Rb₂MgGeTe₄ (I-42m) / HSE06 hybrid DFT / calculated min. direct gap 1.744 eV
Ag2ZnSnS4 (I-42m), +1% biaxial strain in the (001) plane / evGW@r2SCAN / calculated min. direct gap 1.393 eV
Rb₂KInBr₄ (P2/m) / HSE06 hybrid DFT / calculated min. direct gap 3.980 eV
CsKH₂S₂ (Pm) / DFT (PBEsol) / calculated min. direct gap 2.919 eV
AlB₂N₃ (Imm2), -1% isotropic strain within the (010) plane / DD-RSH-CAM / calculated min. direct gap 5.555 eV
ordered Cd₀.₂Zn₀.₈O (I-4m2) / evGW0@r2SCAN / calculated min. direct gap 1.893 eV
MgCd₃S₃Se (P3m1), +1.2% isotropic strain within the (0001) plane / HSE06 hybrid DFT / calculated min. direct gap 2.080 eV
Ba₄PbO₅ (I4), +1% isotropic strain within the (001) plane / evGW0@r2SCAN / calculated min. direct gap 3.801 eV
Ba₂ZrGeO₆ (Fm-3m), keeping the Ba₂ZrSnO₆ lattice / evGW0@r2SCAN / calculated min. direct gap 5.191 eV
BiO₂ (bismuth tetroxide) (C2/c) / HISS / calculated min. direct gap 3.317 eV [measured: optical gap 2.0 eV (at an unstated temperature)]
antifluorite magnesium silicide, +2% biaxial strain parallel to (111), zero out-of-plane strain / DFT (PBEsol) (remark: doubtful: the gap is so narrow that the bands may be crossed or inverted) / calculated min. direct gap 1.566 eV [measured: unstrained Mg2Si (Fm-3m): smallest direct gap 2.17 eV]
wurtzite-stannite CdCu₂SiS₄ / HSE06 hybrid DFT / calculated min. direct gap 2.340 eV [measured: band gap 2.45 eV (orthorhombic)]
AlBN₂ (Pm), +2.4% isotropic strain within the (100) plane / HSE06 hybrid DFT / calculated min. direct gap 4.553 eV
SrGeTeO₆ (P312) / DFT (PBEsol) / calculated min. direct gap 3.409 eV
YInS2 (R-3m), on the lattice of ScInS2 / DFT-LDA / calculated min. direct gap 1.171 eV
Zn₃S₂Se (I-4m2), -1.5% isotropic strain within the (100) plane / HSE06 hybrid DFT / calculated min. direct gap 2.951 eV
Zr₃S₄Se₂ (P3m1) / r2SCAN meta-GGA / calculated min. direct gap 1.355 eV
Ga3AlP3Sb (R3m), on the lattice of Ga3AlAs3Sb / HSE06 hybrid DFT / calculated min. direct gap 0.445 eV
Ga₂AlN₃ (Imm2), -1% isotropic strain within the (001) plane / HSE06 hybrid DFT / calculated min. direct gap 3.816 eV [measured: Ga2AlN3 (alloy, P63mc): band gap 4.09 eV (film, photoluminescence peak)]
Ag₂TeI₆ (R-3) / rVV10 / calculated min. direct gap 1.140 eV
ordered Mg₀.₈Zn₀.₂Se (I4/m) / PBEsol0 / calculated min. direct gap 2.930 eV
MgBiSe₂Br (C2/m) / M06-SX / calculated min. direct gap 2.971 eV
GeO2 (Pna21) / DFT-LDA / calculated min. direct gap 3.789 eV [measured: GeO2 (rutile, P42/mnm): band gap 4.68 eV]
InNbO4 (F-43m) / HSE06 hybrid DFT / calculated min. direct gap 6.023 eV
Sr4HfPbO8 (P2/m), +6.75% shear strain between [001] and [010] / r2SCAN meta-GGA / calculated min. direct gap 2.342 eV
Bi₂ScAlO₆ (R3), -0.75% isotropic strain within the (0001) plane / HSE06 hybrid DFT / calculated min. direct gap 4.135 eV
Cs₃AgMoWO₈ (P3m1) / rSCAN / calculated min. direct gap 4.208 eV
In₂BiSbS₂ (Cm) / HSE06+D3(BJ) / calculated min. direct gap 1.249 eV / hole effective mass (harmonic mean over directions) 0.355 m_e / isotropic shear modulus μ (Hill approximation) 10.80 GPa / VRH Young's modulus 27.51 GPa / Poisson's ratio (Voigt–Reuss–Hill average) 0.274
NaLi₂Sb (Amm2) / HSE06 hybrid DFT / calculated min. direct gap 0.968 eV
MgZn5S2Se4 (Cm), -0.5% uniaxial strain along [001] / TASK / calculated min. direct gap 3.244 eV
Rb₂AuCl (P4/mmm) / r2SCAN meta-GGA / calculated min. direct gap 2.770 eV
ZnHg4SSeTe3 (Cm) / CAM-B3LYP / calculated min. direct gap 2.224 eV